rhombohedral Bi(0001) in R-3m (slab thickness = 15.5 Å) was studied in r2SCAN meta-GGA (remark: doubtful), where its WF equals 4.1 eV. In experiments on Bi (rhombohedral, R-3m), the work function is 4.34 eV.
The (100) surface of SnSb in P4/mmm (12.4 Å film) was studied in DFT (PBE), where its WF equals 4.1 eV.
Within DFT-LDA, fcc Au(111) (slab thickness = 4.7 Å) is found to have a WF of 5.9 eV. Experiment gives it a work function of 5.31 eV ((111) face).
A (001) film of HfTa2Si6 (about 13 Å thick ({0001} on the underlying hexagonal axes)) was studied in DFT (PBE), where its WF equals 4.1 eV.
Within rev-vdW-DF2, the (110) surface of RuGe in Pm-3m (10.6 Å film) is found to have a WF of 5.1 eV.
Within DFT (PBE), Ge1 Ni1 Si1 Ti1(100) in Pmn21 (slab thickness = 7.6 Å) is found to have a WF of 4.2 eV.
Within DFT-LDA, a (0001) film of Pb (about 15 Å thick) is found to have a WF of 4.1 eV.
Al3 Co1 Ni1 Pt1(010) in Amm2 (slab thickness = 8.2 Å) was studied in DFT (PBEsol), where its WF equals 4.9 eV.
Within HSE03, Hf1 Pd1 Si1(010) in Pnma (slab thickness = 5.8 Å) is found to have a WF of 4.4 eV.
Within DFT (PBE), the (010) surface of WTiO4 in Cmmm (13.7 Å film) is found to have a WF of 4.8 eV.
The (100) surface of FeNiB2 in Pmn21 (4.6 Å film) was studied in RPBE (remark: doubtful), where its WF equals 4.9 eV.
Ge1 Mo1 Si3 W1(010) in Amm2 (slab thickness = 4.6 Å) was studied in DFT (PBEsol), where its WF equals 4.5 eV.
A (110)-oriented slab of Co1 Fe1 (film thickness ~10 Å) was studied in DFT (PBE), where its WF equals 4.8 eV.
Mo1 Ni1 P2(10-10) in P63/mmc (slab thickness = 14.5 Å) was studied in r2SCAN meta-GGA, where its WF equals 5.0 eV.
Within r2SCAN meta-GGA, B6 Sr1(110) in Pm-3m (slab thickness = 5.9 Å) is found to have a WF of 4.9 eV. In experiments on B6 Sr1 (Pm-3m), the work function is 2.67 eV (thermionic emitter).
C1 N2 Ti3(001) in I4/mmm (slab thickness = 6.4 Å) was studied in DFT (PBEsol), where its WF equals 3.0 eV.